Calculated properties

With TPSS, we obtain for tetragonal Mg2Sc2Ti [I4/mmm] ([001], [110] shear strain component = +0.75%) a theoretical band gap of 0.00 eV.
With GW (G₀W₀@r²SCAN), we obtain for triclinic C10H12Br2CuN4O2 [P-1] (at a pressure of 1 GPa) a theoretical band gap of 3.18 eV.
Experimentally, HgSe (F-43m) has a band gap of 0.0 eV (zero-gap material). Calculations on zinc-blende HgSe [F-43m] with vdW-DF-cx yield a theoretical band gap of 0.00 eV.
Calculations on Hf4Nb4Mo [I4/mmm] (-2.4% uniaxial strain along [100]) with DFT-PBEsol yield a theoretical band gap of 0.00 eV.
With HSE06+D3, we obtain for α-carbon monoxide (under uniaxial strain of -2.4% in the [001] direction) (remark: doubtful: the cells may differ in a second way, such as a distortion that only some of them made, so their differences needn't come from the stated change) a theoretical band gap of 7.98 eV.
With hybrid DFT (HSE06), we obtain for tetragonal Mg4SnO5 [I4] a theoretical band gap of 3.37 eV.
Calculations on triclinic CuS2O7 [P-1] (at a pressure of 3 GPa) with DFT (r2SCAN) yield a theoretical band gap of 0.97 eV.
When UGa3 (Pm-3m) is measured, the band gap is 0 eV (Cu3Au type, a metal, no gap). With HISS, we obtain for cubic UGa3 [Pm-3m] a theoretical band gap of 0.00 eV.
With revM06, we obtain for monoclinic Sc2Te2ClBr [Cm] a theoretical band gap of 4.03 eV.
Calculations on trigonal InAl5As4Sb2 [P3m1] with SCAN yield a theoretical band gap of 0.00 eV.
Measurements on unstrained CdSiO3 (P21/c) find a band gap of 5.1 eV (powder, 10 K, synchrotron UV-VUV luminescence excitation edge). Calculations on CdSiO3 [R-3c] (on the lattice of ZnSiO3) with LDA+U yield a theoretical band gap of 3.04 eV.
In experiments on unstrained AgAlS2 (chalcopyrite, I-42d), the band gap is 3.13 eV. With hybrid DFT (HSE06), we obtain for chalcopyrite silver aluminum disulfide [I-42d] ([110], [001] shear strain component = +4.5%) a theoretical band gap of 3.15 eV.
Calculations on trigonal W2Mo2SeTe7 [P3m1] (under uniaxial strain of -1% in the [1-100] direction) with GW (G₀W₀@r²SCAN) yield a theoretical band gap of 0.89 eV.
Calculations on orthorhombic Ge2HfSiO8 [Pmmm] with hybrid DFT (HSE06) yield a theoretical band gap of 3.55 eV.
With GLLB-SC, we obtain for rhombohedral PbHfS3 [R3c] (-0.8% biaxial strain parallel to (0001)) a theoretical band gap of 2.17 eV.
Calculations on orthorhombic WRuIr2O8 [Cmm2] (+3% strain along [100], no Poisson relaxation) with DFT (r2SCAN) yield a theoretical band gap of 0.00 eV.